With PBEsol, we obtain for BaSeO3 (P21/m) a mean electronic relative permittivity of 3.525 and a long-wavelength refractive index (mean over directions) of 1.878. With LDA, we obtain for c-BN a mean electronic relative permittivity of 4.542, a long-wavelength refractive index (mean over directions) of 2.131 and a birefringence (extraordinary less ordinary index) of 0.000. In experiments on it, the electronic permittivity is 4.5 (cubic, 300 K) and the refractive index is 2.117 (zincblende, nominally at 540-590 nm). In experiments on BN (hexagonal layered (hBN), P63/mmc), the size of the birefringence is 0.9 (single crystal, at 250 nm, optically negative, imaging spectroscopic ellipsometry). With PBE, we obtain for Zn4Ge2SnSiN8 (P1) a mean electronic relative permittivity of 6.226. With PBE, we obtain for K2AgSb (Cmcm) a mean electronic relative permittivity of 7.342 and a long-wavelength refractive index (mean over directions) of 2.710. Calculations on Cs8BaPbBr12 (R-3) with PBE yield a mean electronic relative permittivity of 2.802, a long-wavelength refractive index (mean over directions) of 1.674 and a birefringence (extraordinary less ordinary index) of 0.013. With LDA, we obtain for ThSiO4 (I41/amd) a mean electronic relative permittivity of 3.747, a long-wavelength refractive index (mean over directions) of 1.936 and a birefringence (extraordinary less ordinary index) of 0.059. Experimentally, it has a refractive index of 1.8 (tetragonal, single value listed). Calculations on HfTiO4 (P4/nbm) with PBEsol yield a mean electronic relative permittivity of 6.073, a long-wavelength refractive index (mean over directions) of 2.464 and a birefringence (extraordinary less ordinary index) of 0.143. Measurements on HfTiO4 (orthorhombic, Pbcn) find a refractive index of 2.2 (film, at 550 nm, annealed, XPS Hf:Ti 0.38:0.62). Calculations on Zn6SeSTe4 (C222) with PBE (remark: doubtful) yield a mean electronic relative permittivity of 8.485 and a long-wavelength refractive index (mean over directions) of 2.913. Calculations on Ga6P5N (P31m) with PBEsol (remark: doubtful) yield a mean electronic relative permittivity of 10.29 and a long-wavelength refractive index (mean over directions) of 3.208. With PBE, we obtain for Li2CO3 (C2/m) a mean electronic relative permittivity of 2.581 and a long-wavelength refractive index (mean over directions) of 1.607. Measurements on Li2CO3 (monoclinic, C2/c) find a refractive index of 1.43 (at 589 nm, lower of two listed values). With PBEsol, we obtain for Ga3B3As2N4 (Cm) a mean electronic relative permittivity of 9.229 and a long-wavelength refractive index (mean over directions) of 3.038. With PBE, we obtain for PbSbAsO6 (P312) a mean electronic relative permittivity of 4.525 and a long-wavelength refractive index (mean over directions) of 2.127. Calculations on cubic perovskite PbTiO3 with PBEsol yield a mean electronic relative permittivity of 8.639, a long-wavelength refractive index (mean over directions) of 2.939 and a birefringence (extraordinary less ordinary index) of 0.000. When PbTiO3 (P4mm) is measured, the electronic permittivity is 7 (300 K) and the refractive index is 2.6977 (at 589 nm). With PBEsol, we obtain for ZnSiN2 (R3m) (remark: doubtful) a mean electronic relative permittivity of 6.144. Calculations on α-NaH2N with PBE+D3(BJ) yield a mean electronic relative permittivity of 2.563 and a long-wavelength refractive index (mean over directions) of 1.601. With PBE, we obtain for K2AgGaF6 (Fm-3m) a mean electronic relative permittivity of 2.332, a long-wavelength refractive index (mean over directions) of 1.527 and a birefringence (extraordinary less ordinary index) of 0.000. Calculations on Ba2ZrTiO6 (Fm-3m) with r2SCAN yield a mean electronic relative permittivity of 5.128, a long-wavelength refractive index (mean over directions) of 2.265 and a birefringence (extraordinary less ordinary index) of 0.000. With LDA, we obtain for corundum-type In2O3 (R-3c) a mean electronic relative permittivity of 4.911 and a long-wavelength refractive index (mean over directions) of 2.216. As measured, In2O3 (Ia-3) has a refractive index of 1.958. As measured, In2O3 (bixbyite, Ia-3) has an electronic permittivity of 4.6. Calculations on 3C-SiC with PBEsol (remark: doubtful) yield a mean electronic relative permittivity of 7.069 and a long-wavelength refractive index (mean over directions) of 2.659. When it is measured, the electronic permittivity is 6.5 (3C) and the refractive index is 2.7 (3C, zincblende, 298 K). With r2SCAN, we obtain for ScInN2 (P3m1) (remark: doubtful) a mean electronic relative permittivity of 6.820. With PBE, we obtain for calcite-type InBO3 (R-3c) a mean electronic relative permittivity of 3.688, a long-wavelength refractive index (mean over directions) of 1.921 and a birefringence (extraordinary less ordinary index) of -0.140. In the lab, InBO3 (R-3c) shows a refractive index of 1.7717 (at 643.8 nm, along c, minimum-deviation prism). Calculations on Zn2STe (P3m1) with r2SCAN (remark: doubtful) yield a mean electronic relative permittivity of 6.674 and a long-wavelength refractive index (mean over directions) of 2.583. With PBEsol, we obtain for GaVC2 (P63mc) (remark: doubtful) a mean electronic relative permittivity of 20.22 and a long-wavelength refractive index (mean over directions) of 4.496. With PBEsol, we obtain for alpha-quartz-type GaAsO4 (P3121) a mean electronic relative permittivity of 3.175, a long-wavelength refractive index (mean over directions) of 1.782 and a birefringence (extraordinary less ordinary index) of 0.034.